Calculated properties

Within MACE-MPA-0 (machine-learned potential), Se_Te^× in a sheet of WSeTe (+1.2% in-plane biaxial strain, 36-atom supercell, referenced to the pure elements) is found to have a defect formation enthalpy ΔHf of -1.2 eV.

Within DFT-PBEsol, Cs2LiInCl6 (space group No. 225) is found to have a highest Γ-point phonon frequency of the simulation cell of 277.6 cm-1.

B27 titanium monosilicide was studied in DFT (r2SCAN), where its formation enthalpy equals -0.8 eV/atom. In experiments on TiSi (Pnma), the formation enthalpy is -143 kJ/mol (mass spectrometry).

Within MS2, a (110) slab of caesium hexafluorosilicate (Cs2SiF6) (space group No. 225) (9.4 Å thick) (remark: doubtful: it includes the strain energy of another functional's geometry) is found to have a surface energy of 0.2 J/m^2.

Hg_Al (6-fold site) in ordered In0.5Ga0.5AlO3 (space group No. 8) (1-in-6 replacement) was studied in PBE+D3(BJ) (remark: doubtful: a missing or small moment may come from starting with too little spin, or none), where its total spin magnetic moment of the cell equals 0.000 μ_B and its largest local spin magnetic moment μ_spin equals 0.000 μ_B.

ordered Ba2Hg0.5Cd0.5Sn (space group No. 166) was studied in r2SCAN+rVV10, where its calculated band gap equals 0.0 eV.

Within DFT (r2SCAN), the (110) surface of FeAl (space group Pm-3m) (6.1 Å film) is found to have a total magnetic moment per atom of 1.2 μ_B/atom.

A (0001) slab of ilmenite nickel titanium oxide (9.2 Å thick) was studied in PBEsol+U, where its E_vac − E_VBM equals 5.8 eV.

A (100) slab of t-hafnium dioxide (5.4 Å thick) was studied in rVV10 (remark: doubtful: it includes the strain energy of another functional's geometry), where its surface energy equals 2.1 J/m^2.

A (11-20) slab of wurtzite aluminium antimonide (10.9 Å thick) was studied in PBE+D2 (remark: doubtful: it includes the strain energy of another functional's geometry), where its surface energy equals 0.7 J/m^2.

Within PET-MAD-S 1.6+D3(BJ) (machine-learned potential), Se2S (space group No. 5) (remark: doubtful: it relaxed to a cell whose proportions differ from the given one's by over 8%) is found to have a V/N of 27 Å3/atom.

Within DFT-PBEsol, Va_S^× (site 1 of 3) in ordered CdS0.5Se0.5 (space group No. 8) (36-atom cell, chemical potentials of the pure elements) is found to have a defect formation enthalpy ΔHf of 2.7 eV.

Within DFT-PBEsol, Sr4HfZrSn2O12 (space group I4/m) is found to have a formation enthalpy of -2.9 eV/atom.

Within DFT-PBEsol, a (11-20) slab of ordered In0.5Ga0.5N (space group No. 160) (6.7 Å thick) is found to have an E_vac − E_CBM of 4.6 eV.

Within DFT-PBEsol, a (010) slab of Zr2NbMoC4 (space group No. 12) (8.0 Å thick) (remark: doubtful: it includes the strain energy of another functional's geometry) is found to have a surface energy of 3.2 J/m^2.

Pt_Li (2-fold site) in α-trilithium nitride (biaxial ε∥ = +1% on (0001), doping level 1/24) was studied in DFT-PBEsol, where its total spin magnetic moment of the cell equals 1 μ_B and its largest local spin magnetic moment μ_spin equals 0.383 μ_B.

Within DFT-PBEsol, the (110) surface of β-Y2Si2O7 (space group C2/m) (5.4 Å film) is found to have an E_vac − E_VBM of 6.2 eV.

A (010) slab of ordered Sn0.5Si0.5O2 (space group No. 65) (9.7 Å thick) was studied in PBE+D3, where its surface energy equals 1.5 J/m^2.

Within DFT-PBEsol, a (110) slab of cadmium monoxide (CdO) (approx. thickness 9 Å, Cu instead of the outermost Cd) is found to have an E_vac − EF of 5.7 eV.

A (110) film of PtNiSi2 (about 9 Å thick, with Ir for the outermost Ni) was studied in DFT (LDA), where its electronic density of states near the Fermi level (within about 0.2 eV) equals 0.337 states/eV per atom.

Within DFT (LDA), a sheet of IrTe2 (space group P-3m1) (2 layers) is found to have an E_vac − EF of 5.0 eV. Experiment gives IrTe2 (P-3m1) a work function of 5.3 eV (single crystal, (001) face, 298 K, photoemission secondary-electron edge).

Within DFT-PBEsol, ScGa2Al3N6 (space group No. 8) is found to have a conduction-band effective mass of 0.45 m₀.

Within hybrid DFT (HSE06), Va_As^× (site 2 of 3) in trimagnesium diarsenide (Mg3As2) (space group No. 137) (simulation box of 40 atoms) is found to have a calculated widest DOS gap near the Fermi level EF of 0.971 eV and a calculated highest occupied to lowest unoccupied eigenvalue gap of 0.000 eV. Experimentally, undoped Mg3As2 (cubic, Ia-3) has a band gap of 2.6 eV.

Within DFT (r2SCAN), InAlPBi (space group Pm) is found to have an a-axis length of 6.164 Å, a lattice parameter b of 4.294 Å and a unit-cell edge length c of 8.612 Å.

Within DFT (r2SCAN), Be2YNbSiGe (space group No. 156) is found to have an electronic density of states near the Fermi level (within about 0.4 eV) of 0.225 states/eV per atom.

Within DFT-PBE, RuGe (space group No. 221) is found to have a G_Hill of 70.08 GPa, a VRH-averaged elastic modulus E of 189.2 GPa, a C11 of 389.7 GPa, a C12 of 120.2 GPa, a C44 of 43.80 GPa and a Voigt-Reuss-Hill Poisson ratio ν_VRH of 0.350.

The (111) surface of Cs2PtI6 (space group Fm-3m) (6.5 Å film) was studied in DFT-PBEsol, where its surface energy equals 0.1 J/m^2.

Within WC, a (010) slab of TaWMo (space group No. 38) (6.8 Å thick) is found to have an E_vac − EF of 4.5 eV.

The (100) surface of ZrO2 (space group P42/nmc) (3.6 Å film) was studied in DFT-PBEsol, where its surface energy equals 1.0 J/m^2. When ZrO2 (tetragonal, P42/nmc) is measured, the mean surface energy is 0.9 J/m² (nanostructure, surface enthalpy, nanocrystalline samples, area from XRD crystallite size, oxide melt solution calorimetry).

Within HSE03, P_Se (site 5 of 6) in Mg3Cd2ZnSe6 (space group No. 8) (with 16.7% phosphorus) (remark: doubtful) is found to have a total spin magnetic moment of the cell of 0.000 μ_B and a largest local spin magnetic moment μ_spin of 0.000 μ_B.

Within DFT (LDA), a (100) slab of titanium disilicide (TiSi2) (with a thickness of about 7 Å) is found to have an E_vac − EF of 4.1 eV.

In_Ge (next to 3 C and 1 Si) in Ge2Si9C (space group No. 156) (1-in-6 replacement) was studied in vdW-DF (remark: doubtful: the average over energy may be far from the value at the Fermi level itself, and can even change the other way), where its electronic density of states near the Fermi level (within about 0.4 eV) equals 0.086 states/eV per atom.